With DFT-PBEsol, we obtain for the (010) facet of orthorhombic Co2Ge (Pnma) (3.8 Å film) a surface formation energy of 1.84 J/m². With SCAN, we obtain for KNa3Te2O6 (P-3) a calculated VBM–CBM gap of 3.84 eV. Calculations on cubic Mo (Im-3m) with DFT-PBEsol yield an average DOS within approximately ±0.4 eV of the Fermi level of 0.638 states/eV per atom. Calculations on the (100) facet of tetragonal OSZr (9.0 Å film) with r2SCAN+D3(BJ) yield a surface formation energy of 1.26 J/m². Calculations on Ge substituting for P (next to 1 B) in AlBP2 (C2/m) (6.25% Ge) with DFT-PBEsol yield an average DOS within approximately ±0.4 eV of the Fermi level of 0.118 states/eV per atom. With DFT (LDA), we obtain for cubic AlCs3F6 (remark: doubtful: it includes the strain energy of another functional's geometry) a ΔH_f of -3.39 eV per atom. Experiment gives the (110) surface of ZnTe (F-43m) an ionisation energy of 5.75 eV ((110) face). With DFT-HSE06, we obtain for the (110) surface of ZnTe (F-43m) (8.6 Å film) an ionization energy of 5.69 eV. With DFT-r2SCAN, we obtain for the (100) facet of monoclinic Mo2Ta2W (C2/m) (6.5 Å film) (remark: doubtful: it includes the strain energy of another functional's geometry) a surface formation energy of 3.28 J/m². Calculations on the (110) surface of zinc-blende GaAs (F-43m) (10.2 Å film) with DFT-r2SCAN yield a nearest-neighbor distance averaged over all atoms of 2.438 angstrom, a film thickness (nucleus to nucleus) of 8.474 angstrom and a minimum interatomic distance of 2.419 angstrom. With PET-OMat-S (machine-learned potential), we obtain for the (100) facet of orthorhombic AlAsNiPt (Pmn2_1) (5.6 Å film) a surface formation energy of 1.13 J/m². With SevenNet-l3i5+D3(BJ) (machine-learned potential), we obtain for orthorhombic AgGaSSe (I2_12_12_1) a ΔE_mix vs. I-42d AgGaS2 and I-42d AgGaSe2 of 5.050 meV/atom. With DFT-PBE, we obtain for the (110) surface of ScTaMnCo (P4mm) (10.8 Å film) (remark: doubtful: it includes the strain energy of another functional's geometry) a surface formation energy of 2.19 J/m². With r2SCAN+D4, we obtain for a sheet of In3GaTe2Se2 (Cm) (1 layer) (remark: doubtful) an ionization energy of 5.80 eV. Calculations on the (11-20) facet of trigonal AlCdSi2Sr (P3m1) (6.5 Å film) with DFT-PBE yield an average DOS within approximately ±0.2 eV of the Fermi level of 0.416 states/eV per atom. With DFT-PBEsol, we obtain for a neutral vacant Zn site (4-fold site) in trigonal AsCaSbZn2 (P3m1) (30-atom cell, from the pure elements) an E_form of 0.89 eV. Calculations on orthorhombic GeNiPdSi (Pmn2_1) with DFT-PBE yield an atomic volume of 14.5 A^3/atom. With DFT (LDA), we obtain for orthorhombic Al2Ga2InP5 (Imm2) an atomic volume of 20.8 A^3/atom. With AM05, we obtain for orthorhombic Cu3Mn3Sn2 (Amm2) a net spin moment of 1.06 μB/atom. With PBE+D3(BJ), we obtain for Ga substituting for Si in α-ThSi2-type LaSi2 (I41/amd) (1 in 20) an average DOS within approximately ±0.4 eV of the Fermi level of 0.425 states/eV per atom. With MACE-MPA-0 (machine-learned potential), we obtain for rhombohedral Br2LaZr (R3m) (remark: doubtful: it includes the strain energy of another functional's geometry) a ΔH_f of -1.08 eV per atom. Calculations on a two-dimensional (2D) nanosheet of rhombohedral GaInSSe (R3m) (1 layer) with PBE+D3(BJ) (remark: doubtful) yield an ionization energy of 6.38 eV. In the lab, bulk O6PbSb2 (P-31m) shows a band gap of 3.54 eV (powder, UV-vis diffuse reflectance). With DFT-HSE06, we obtain for the (11-20) facet of rosiaite-type O6PbSb2 (5.4 Å film) a calculated VBM–CBM gap of 3.92 eV. With DFT-PBEsol, we obtain for a neutral Ti vacancy (site 1 of 2) in Ti3W3C5 (Cm) (33-atom cell) an average DOS within approximately ±0.4 eV of the Fermi level of 0.327 states/eV per atom. Calculations on the (110) facet of chalcopyrite As2GeZn (8.1 Å film) with DFT-PBE yield an ionization energy of 4.95 eV. Calculations on a substitutional P impurity at the Ge site (site 3 of 5) in orthorhombic ordered Sn0.5Ge0.5 (Imm2) (1 in 15) with DFT-r2SCAN yield an average DOS within approximately ±0.4 eV of the Fermi level of 0.130 states/eV per atom. With DFT (LDA), we obtain for monoclinic AlCl3 (C2/m) a calculated VBM–CBM gap of 4.83 eV. Calculations on neutral antisite Ga on the As sublattice (next to 1 Al and 3 Ga) in trigonal AlAs3Ga2 (P3m1) (54-atom cell) with DFT-HSE06 (remark: doubtful) yield a total spin magnetic moment of the cell of 2 μB. With HSE06@PBE, we obtain for the (001) facet of tetragonal gamma-AlLiO2 (6.3 Å film) an ionization energy of 7.66 eV. Calculations on a substitutional O impurity at the N site in WC-type NTa (5.56% O) with DFT-PBEsol yield an average DOS within approximately ±0.4 eV of the Fermi level of 0.072 states/eV per atom. Calculations on monoclinic ordered TiGe0.5Si1.5 (P2/c) with DFT-PBE yield an average DOS within approximately ±0.4 eV of the Fermi level of 0.357 states/eV per atom. With PET-OMAD-S (machine-learned potential), we obtain for tetragonal ordered RbCl0.5Br0.5 (P4/mmm) a frequency of the highest optical mode at Γ in the computed cell of 102.2 1/cm. Calculations on Hf3ZrAl12 (Amm2) with MACE-MPA-0 (machine-learned potential) yield a polycrystalline transverse sound velocity of 3.734 km/s and a θ_D from elastic constants of 478.9 K.